## Cr4MgSrO8 in Imm2
r2SCAN results
magnetic moment: 0.86 μ_B/atom

## SnTi2Pb3O9 in P4/mmm
MACE-MPA-0 (machine-learned potential) results
V/N: 13.0 A^3/atom

## cotunnite-type magnesium hydride
vdW-DF results
calculated electronic band gap: 2.45 eV

## nickel in I4/mmm
PBEsol results
magnetic moment: 0.00 μ_B/atom
measured: Ni (Fm-3m): saturation moment per atom = 0.606 μB (extrapolated to 0 K)

## hcp hafnium in P63/mmc
PBEsol results
average DOS within approximately ±0.2 eV of the Fermi level: 0.824 states/eV per atom
mean magnitude of the group velocity on the Fermi surface: 3.499 10⁵ m/s

## K2AuFeH6 in P4/mmm
PBE results
average DOS within approximately ±0.2 eV of the Fermi level: 0.510 states/eV per atom
spin polarisation in the vicinity of the Fermi level: -80.28 %

## Zn2MgO3 in Cmc21, (001) in-plane biaxial strain of +1.5%
PBEsol results
E_strain: 3.150 meV per atom
mean in-plane stress σ∥ (positive = tensile): 2.896 GPa

## ZnPt2Se3 in P-3m1
PET-OMat-S (machine-learned potential) results
stiffness matrix element C44: 14.14 GPa
Poisson's ratio (Voigt–Reuss–Hill average): 0.356
vL (polycrystal): 3.131 km s⁻¹
polycrystalline transverse sound velocity: 1.481 km s⁻¹
ΘD (elastic): 182.3 K

## TaY3O7 in C2221
r2SCAN results
remark: doubtful: it includes the strain energy of another functional's geometry
E_f: -3.73 eV/atom

## Cd3S2Se in I-4m2
Stillinger-Weber (force field) results
stiffness matrix element C44: 42.54 GPa
Poisson's ratio (Voigt–Reuss–Hill average): 0.235
vL (polycrystal): 4.589 km s⁻¹
polycrystalline transverse sound velocity: 2.703 km s⁻¹
ΘD (elastic): 301.9 K

## TiNbS4, free-standing 2D crystal
PBE results
remark: without LO-TO splitting
maximum zone-center phonon frequency (no LO-TO splitting): 376 cm^-1

## CoAgAl2 in P4/mmm
PET-OMat-S (machine-learned potential) results
incompressibility: 100 GPa

## Cd2AsCl in P3m1, -3.6% biaxial strain in the (0001) plane
CHGNet 0.3.0 (machine-learned potential) results
remark: without LO-TO splitting
maximum zone-center phonon frequency (no LO-TO splitting): 157 cm^-1

## YCr6Ge6 in P6/mmm
revTPSS results
average DOS within approximately ±0.4 eV of the Fermi level: 0.744 states/eV per atom

## zinc-blende InSb in F-43m, -0.5% uniaxial strain along [111]
r²SCAN+rVV10 results
E_strain: 0.191 meV per atom
uniaxial tensile stress (negative in compression): -0.351 GPa

## Li6CS in P-6m2
r2SCAN results
average DOS within approximately ±0.2 eV of the Fermi level: 0.091 states/eV per atom

## PtS2 in Pa-3
PBE+D3(BJ) results
average DOS within approximately ±0.4 eV of the Fermi level: 0.643 states/eV per atom
VRH shear modulus G: 47.73 GPa
Hill Young's modulus EH: 129.3 GPa
total energy relative to the octahedrally coordinated 1T polytype: 219.9 meV per atom

## zinc metastannate in C2/m, -2% strain applied along the [010] axis
PET-OMat-S (machine-learned potential) results
E_strain: 3.578 meV per atom
uniaxial tensile stress (negative in compression): -4.503 GPa

## Nb3CN2 in Pmmn
PBEsol results
average DOS within approximately ±0.4 eV of the Fermi level: 0.453 states/eV per atom

## bismuth antimonate in P-4m2
revTPSS results
average DOS within approximately ±0.2 eV of the Fermi level: 0.245 states/eV per atom

## Cr3B4 in Immm
PET-MAD-S 1.6 (machine-learned potential) results
V/N: 7.8 A^3/atom
measured: volume = 8.20 Å³/atom (diffraction)

## Na2Si2Se5 in Cmcm, -2.25% biaxial strain in the (100) plane
PBEsol results
V/N: 25.6 A^3/atom

## ordered SnS0.5Te0.5 in P4/mmm, pressure: 2 GPa
r2SCAN results
remark: without LO-TO splitting
maximum zone-center phonon frequency (no LO-TO splitting): 111 cm^-1

## ZnPdBaAs2 in C2/m, (001) in-plane biaxial strain of +0.8%
PBE results
longest As–X distance (X = first-shell neighbor): 2.646 angstrom
lattice strain Δd/d0 of the (001) planes: -0.468 %

## SiNi6Al in P4/mmm
PBE results
E_f: -0.45 eV/atom

## chromium trichloride, free-standing 2D crystal
PBE results
maximum atom-resolved spin moment: 2.675 μB

## WP in P-6m2
PBEsol results
V/N: 14.2 A^3/atom
measured: WP (Pnma): volume = 14.39 Å³/atom (diffraction)

## GeSi3C4 in P3m1, -0.75% uniaxial strain along [0001]
GFN1-xTB (tight binding) results
calculated electronic band gap: 2.66 eV

## SnCu2Co in P4mm
PET-OMat-S (machine-learned potential) results
V/N: 14.0 A^3/atom

## ordered W0.5Mo0.5GeSi in P4mm
r2SCAN results
average DOS within approximately ±0.2 eV of the Fermi level: 0.099 states/eV per atom

## CuTa in P-6m2
PBEsol results
V/N: 15.0 A^3/atom

## Be2MgN2 in P-3m1
GW (G₀W₀@PBE) results
calculated minimum direct band gap: 7.052 eV